compound, symmetry, case, theory, volume per atom [Å^3/atom], experimental value
Ge2SiC, Pmm2, at 6 GPa, DFT (PBEsol), 15.8, -
rhombohedral AlScYLaO₆, R3, +0.8% biaxial strain in the (10-10) plane, DFT (PBE), 12.2, -
MnCo2, P-3m1, -, DFT (PBEsol), 10.0, -
YAlO3, R32, -, optB88-vdW, 11.7, YAlO3 (P63/mmc): volume = 12.34 Å³/atom (diffraction)